According to DSH, Mg6TiO8 (Fm-3m) has a computed smallest direct gap of 7.767 eV.
According to r²SCAN, MgMo<sub>4</sub>AlC<sub>2</sub> (P-6m2) has an energy of formation of -0.11 eV/atom.
According to DFT-LDA, Ta<sub>3</sub>AgAu (I4mm) has a density of states within about 0.4 eV of the Fermi level of 0.609 states/eV per atom.
According to HSE, ordered In<sub>0.5</sub>Al<sub>0.5</sub>N (P3m1) has a computed smallest direct gap of 2.095 eV. Measurements on In0.5Al0.5N (alloy, wurtzite, P63mc) find an optical gap of 2.56 eV (film, sputtered on sapphire, degenerate n-type 10^20-10^21 cm-3, Burstein-Moss shifted).
At the DFT-LDA level, rock salt NaCl (Fm-3m) (remark: without LO-TO splitting) shows a top optical phonon of 189 cm-1. As measured, NaCl (Fm-3m) has a highest zone-centre phonon of 164 cm⁻¹ (film, far-infrared transmission).
According to SOGGA11, Cu<sub>6</sub>AsN (Fm-3m) has an energy of formation of 0.36 eV/atom.
At the GGA-PBEsol level, SrS<sub>3</sub> (P-42<sub>1</sub>m) shows a computed smallest direct gap of 1.394 eV.
At the optPBE-vdW level, In<sub>4</sub>BAs<sub>3</sub>Sb<sub>2</sub> (Cm) (remark: doubtful: it includes the strain energy of another functional's geometry) shows an energy of formation of 0.06 eV/atom.
According to r²SCAN, Fe<sub>7</sub>Al<sub>2</sub> (P-3m1) ((0001) plane strained biaxially by +3.6%) has a strain normal to the (0001) plane of -0.944 %.
At the GGA-PBEsol level, LuAgF<sub>4</sub> (P4/mmm) shows an elastic constant C33 of 133.0 GPa, an elastic constant C44 of 17.18 GPa, a median energy of the optical transitions of 11.18 eV, a Poisson's ratio (Hill average) of 0.349, a longitudinal speed of sound in a polycrystal of 4.279 km/s and a transverse speed of sound in a polycrystal of 2.061 km/s.
According to GW (G0W0@r2SCAN), CdCu<sub>2</sub>GeSeS<sub>3</sub> (P1) has a computed band gap of 0.94 eV.
At the HSE level, RbAuC<sub>2</sub> (P4/mmm) (at the lattice parameters of KAuC<sub>2</sub>) shows a computed band gap of 2.96 eV.
At the r2SCAN+SOC level, Rh<sub>2</sub>CuAl<sub>3</sub> (P4/mmm) shows a volume of 13.1 Å³/atom.
At the GGA-PBEsol level, ordered MgS<sub>0.25</sub>Se<sub>0.25</sub>Te<sub>0.5</sub> (R3m) shows a lowest optical phonon at the zone centre (negative if imaginary) of 27.50 cm⁻¹.
According to HSE, cubic CaSiO<sub>3</sub> perovskite (-1% uniaxial deformation along [001]) has a computed band gap of 5.95 eV.
According to HSE, Ti<sub>3</sub>Ir<sub>2</sub>In<sub>3</sub> (P-62m) has a computed band gap of 0.00 eV.
At the SevenNet-l3i5 (machine-learned potential) level, ordered Cs<sub>0.5</sub>K<sub>0.5</sub>BeBr<sub>3</sub> (Cm) ((100) plane strained biaxially by -0.75%) shows an energy relative to the unstrained cell of 0.286 meV/atom and a mean in-plane stress, positive in tension of -0.177 GPa.
At the PET-MAD-S 1.6+D3(BJ) (machine-learned potential) level, Al<sub>2</sub>NP (Pmc2<sub>1</sub>) shows a volume of 14.6 Å³/atom.
At the SOGGA11 level, half-Heusler TiPtGe (F-43m) (+1% uniaxial deformation along [001]) shows an energy relative to the unstrained cell of 0.725 meV/atom and a uniaxial stress, positive in tension of 1.386 GPa.
At the PET-MAD-S 1.6 (machine-learned potential) level, InGaSSe<sub>2</sub> (Cc) ((010) plane strained biaxially by -0.5%) shows a volume of 26.2 Å³/atom.
According to GGA-PBEsol, SrMg2AsP (P3m1) (1 + 1 superlattice) has a hole mass (harmonic mean over directions) of 0.287 m_e, a shear modulus (Hill average) of 39.97 GPa, a Young's modulus (Hill average) of 96.26 GPa, a highest zone-centre vibration of the computed cell of 293.5 cm⁻¹, a Poisson's ratio (Hill average) of 0.204 and a longitudinal speed of sound in a polycrystal of 5.627 km/s.
According to r²SCAN, ordered La<sub>3</sub>CuSi<sub>0.5</sub>Ge<sub>0.5</sub>Se<sub>7</sub> (P3) (-3.6% strain along [1-100], no Poisson relaxation) has a lowest optical phonon at the zone centre (negative if imaginary) of 42.12 cm⁻¹.
At the HSEsol level, MnFe<sub>2</sub>Ni (P4/mmm) (pressurized to 2.5 GPa) shows a computed band gap of 0.00 eV.
According to optB88-vdW, pyrite-type GeN<sub>2</sub> (Pa-3) has an energy of formation of -0.05 eV/atom.
At the r²SCAN level, NbTa<sub>2</sub>VC<sub>2</sub> (Pm) shows a mean distance from the Nb site to its 3 nearest neighbours of 2.200 Å.
At the r²SCAN level, ordered K<sub>0.5</sub>Li<sub>0.5</sub>CuBr<sub>2</sub> (I222) (+1% uniaxial deformation along [010]) shows a volume of 28.0 Å³/atom.
According to GGA-PBEsol, Lu<sub>2</sub>O<sub>2</sub>Se (P-3m1) has a static permittivity of 14.2.
At the r²SCAN level, Cu<sub>3</sub>NbS<sub>3</sub>Se (R3m) (remark: without LO-TO splitting) shows a top optical phonon of 428 cm-1.
At the SCAN level, Zr<sub>2</sub>MoAu (Fm-3m) shows a density of states within about 0.2 eV of the Fermi level of 0.800 states/eV per atom and a mean Fermi velocity of 4.102 10⁵ m/s.
At the GFN1-xTB (tight binding) level, In<sub>2</sub>GaP<sub>3</sub> (P3m1) ((0001) plane strained biaxially by -1.5%) shows an energy relative to the unstrained cell of 4.704 meV/atom and a mean in-plane stress, positive in tension of -2.021 GPa.
At the WC level, Bi<sub>2</sub>S<sub>2</sub>Se (Immm) shows a volume of 30.5 Å³/atom.
At the HSE level, InLaPt<sub>4</sub> (F-43m) shows a computed band gap of 0.00 eV.